First-principles data

Compound, Space group, System, Theory, Remark, Result, lab value
trigonal AgCuAl, P3m1, -, PET-OMat-S (machine-learned potential), -, lowest optical-branch frequency at the BZ center (negative for an imaginary mode) 87.90 1/cm, -
D022-TiGa3, -, -, DFT-PBE, -, cell volume per atom 15.9 Å³/atom, volume 15.67 Å³/atom (diffraction)
beta-carborundum, -, +4.5% biaxial strain parallel to (110), DFT (LDA), -, electron effective mass 0.29 m0, "unstrained SiC (zincblende, F-43m): electron mass 0.31 m_e"
tetragonal CuAlTe2 (copper aluminium ditelluride), I-42d, -, DFT-PBEsol, without LO-TO splitting, highest phonon wavenumber at q = 0 (without LO–TO splitting) 315 1/cm, -
Nb3W3Al2, R32, -, PET-OMAD-S (machine-learned potential), -, bulk modulus B_0 192 GPa, -
rhombohedral ScInN2, R-3m, -, DFT-r2SCAN, -, directionally averaged hole effective mass (harmonic mean) 0.423 m0, -
osbornite (titanium(III) nitride), -, -, PET-OMAD-S (machine-learned potential), -, G_VRH 166.3 GPa; polycrystalline Young's modulus (Hill) 417.1 GPa; second-order elastic constant C11 594.8 GPa; second-order elastic constant C12 126.8 GPa; second-order elastic constant C44 131.9 GPa; max. Γ phonon freq. (computed cell) 575.6 1/cm, "shear modulus 173 GPa (Brillouin scattering), Young's modulus 345 GPa, C11 631 GPa (cubic), C12 165 GPa (cubic), C44 163 GPa (cubic)"
cubic Rh2P (dirhodium phosphide), Fm-3m, -, DFT-PBEsol, -, heat of formation -0.82 eV/atom, -
Al3BN2P2, P-4m2, +1.6% uniaxial strain along [001], DFT-r2SCAN, -, energy relative to the unstrained structure 1.563 meV/atom; axial stress under uniaxial loading (tensile positive) 2.581 GPa, -
orthorhombic WZrTi2N2, Amm2, -, DFT-PBEsol, -, lowest optical-branch frequency at the BZ center (negative for an imaginary mode) -53.81 1/cm, -
B2 IrAl, -, -, DFT-PBE, -, G_VRH 102.1 GPa; polycrystalline Young's modulus (Hill) 267.0 GPa; second-order elastic constant C11 329.8 GPa; second-order elastic constant C12 182.8 GPa; second-order elastic constant C44 127.2 GPa; Hill-averaged Poisson ratio 0.308, -
B2 MgAg, Pm-3m, -, DFT-PBEsol, -, ρ 6.201 g/cc; average nearest-neighbor distance 2.843 Å; a-axis lattice constant 3.283 Å; avg. NN distance at the Ag site (8 neighbors) 2.843 Å, "density 6.089 g/cm³ (beta', single crystal, 150 K), a = 3.287 Å (CsCl type (B2))"